Calculated properties

1. TiVO3 (Pm-3m): PET-OMat-S (machine-learned potential) (remark: not the ground state) bulk modulus 186 GPa
2. Mn2AlB2 MAB phase (Cmmm): PBEsol volume 8.8 Å³ per atom [expt.: volume = 9.35 Å³/atom (diffraction)]
3. Ag2UF6 (P-62m): HSE06 energy of formation -2.77 eV per atom
4. AgCuZnGeTe4 (I-4), +1% biaxial strain in the (001) plane: SevenNet-0 (machine-learned potential) energy relative to the unstrained cell 0.641 meV/atom, mean in-plane stress, positive in tension 0.335 GPa
5. AuCuZn4 (C2/m): HSE06 volume 14.6 Å³ per atom
6. Mn6PtAl (Pm-3): HSE06 calculated band gap 0.00 eV
7. Li2YAsO4 (P2/m): MACE-MPA-0 (machine-learned potential) lowest optical phonon at the zone centre (negative if imaginary) -271.5 cm⁻¹
8. UAuSb2 (P4/nmm): PBEsol (remark: not the ground state) density 12.36 g/cm³, mean distance to the nearest neighbour 2.994 Å, lattice constant a 4.345 Å, lattice constant c 9.656 Å, mean distance from the Au site to its 4 nearest neighbours 2.892 Å [expt.: a = 4.375, c = 9.831 Å]
9. HfTi2Mo2N5 (R-3m): PET-OMat-S (machine-learned potential) energy of formation -1.13 eV per atom
10. CuCr5Se8 (F-43m), +1.2% biaxial strain in the (001) plane: HSE06 largest spin moment on one atom 3.527 μB
11. ordered Ge0.875Si0.125 (P-4m2), +1% uniaxial strain along [100]: PBEsol lowest optical phonon at the zone centre (negative if imaginary) 67.05 cm⁻¹
12. Pt4NiHg (P4/mmm): AM05+SOC density of states within about 0.2 eV of the Fermi level 1.090 states/eV per atom, largest spin moment on one atom 0.596 μB, largest orbital moment on one atom, in size 0.053 μB